Simulation summary

crystal	space group	case	measured	functional	remark	result
Sc$_3$Pd$_2$(100)	P4/mbm, #127	film thickness 10.9 Å	-	DFT-LDA	doubtful: it includes the strain energy of another functional's geometry	surface energy σ 1.63 J/m2
Ba$_2$SrB$_2$O$_6$	C2/m, #12	neutral antisite strontium on the barium sublattice, 33-atom supercell	-	r²SCAN	-	average outward relaxation of the first-neighbor shell around the defect -0.070 angstrom; largest host-atom relaxation distance 0.161 angstrom
ordered Mg$_{0.75}$Zn$_{0.25}$Pt	C2/m, #12	substitutional lead impurity at the magnesium site (next to 8 Pt and 4 Zn), sublattice concentration 1/12	-	PET-MAD-S 1.6 (machine-learned potential)	-	energy of substitution 2.53 eV
FeAu$_2$Ag$_6$	P$\bar{1}$, #2	-	-	HSE	-	theoretical bandgap 0.00 eV
NiPt$_3$Ag$_5$	Imm2, #44	-	-	EAM (force field)	-	polycrystalline shear modulus in the Voigt-Reuss-Hill approximation 47.46 GPa; Young's modulus E in the Hill approximation 128.5 GPa; maximum zone-centre vibrational frequency of the computational cell 188.9 1/cm; alloy formation enthalpy from the I4/mmm parent compounds Ni$_4$Ag$_5$ and Pt$_4$Ag$_5$ -6.723 meV/atom; Poisson's ratio (Voigt–Reuss–Hill average) 0.354; longitudinal wave velocity of the polycrystalline aggregate 3.837 km/s
L12 ZnPt$_3$	-	-	volume 14.75 Å³/atom (diffraction)	PET-OMat-S (machine-learned potential)	-	atomic volume 15.1 Å³/atom
CoAu$_2$Zn$_5$	I4/mmm, #139	-	-	GGA-PBEsol	-	bulk modulus 140 GPa
AuGa(110)	Pnma, #62	film thickness 9.3 Å	bulk AuGa (Pnma): band gap 0 eV (a metal, no gap)	HSE	-	theoretical bandgap 0.00 eV
Gd$_3$Ni$_3$AlGa$_2$	Amm2, #38	-	-	SevenNet-0 (machine-learned potential)	-	atomic volume 18.4 Å³/atom
MgZr$_2$In	P4/mmm, #123	substitutional zinc impurity at the magnesium site, sublattice concentration 1/8	-	SOGGA	doubtful: it includes the strain energy of another functional's geometry	energy of substitution -0.34 eV
RuPt$_2$	I4/mmm, #139	-	-	rev-vdW-DF2	-	electronic density of states near the Fermi level (within about 0.2 eV) 1.458 states/eV per atom; mean magnitude of the group velocity on the Fermi surface 3.874 10⁵ m/s
UAuSn(11$\bar{2}$0)	P6$_3$/mmc, #194	film thickness 10.0 Å	bulk UAuSn (CaIn2 type, P63/mmc): band gap 0 eV (metallic, no gap)	r²SCAN	-	theoretical bandgap 0.00 eV